Computed values

Calculations on SnAg2(100) surface (No. 139) (7.3 Å thin film) with HISS+SOC (remark: doubtful: it includes the strain energy of another functional's geometry) yield a surface formation energy of 0.69 J m⁻².
With PBEsol+D3(BJ), we obtain for ordered Cd0.5Zn0.5S0.5Se0.5(100) surface (No. 31) (4.0 Å thin film) an E_vac − E_VBM of 6.17 eV.
Calculations on S substituting for O (site 1 of 4) in CaZn7O8 (P3m1) (6.25% S) with DD-PBE0 yield a calculated largest gap near EF of 2.589 eV and a calculated ε(lowest unoccupied) − ε(highest occupied) of 2.589 eV.
Calculations on 4H hexagonal Ag with r²SCAN+SOC yield a density of states within about 0.4 eV of the Fermi energy of 0.265 states/eV per atom.
With SOGGA, we obtain for K substituting for Rb in RbH3O2 (Cmc21) (1 in 6) a calculated largest gap near EF of 4.212 eV and a calculated ε(lowest unoccupied) − ε(highest occupied) of 4.212 eV.
With DFT-r2SCAN, we obtain for VMnB6 (No. 8) a formation energy per atom of -0.34 eV atom⁻¹.
With optB88-vdW, we obtain for Pd3S2 (No. 155) a density of states within about 0.2 eV of the Fermi energy of 0.369 states/eV per atom.
Calculations on ScLaO3 (No. 187) with DFT-HSE06 yield a mean atomic volume of 18.5 Å³/atom. Measurements on ScLaO3 (Pnma) find a volume of 13.31 Å³/atom (diffraction).
Calculations on Pt substituting for Zr in ZrV2O7 (Pa-3) (1 in 4) with optB88-vdW (remark: doubtful: it includes the strain energy of another functional's geometry) yield a substitution energy E_sub of 10.30 eV.
With BEEF-vdW, we obtain for In3Au4Sb3 (No. 156) a density of states within about 0.2 eV of the Fermi energy of 0.393 states/eV per atom.
With HSE12s, we obtain for the (100) surface of KHI2 (I4/mcm) (7.9 Å film) a calculated energy gap of 5.04 eV.
With vdW-DF2, we obtain for VTi3Zr2C6 (No. 123) a density of states within about 0.4 eV of the Fermi energy of 0.297 states/eV per atom.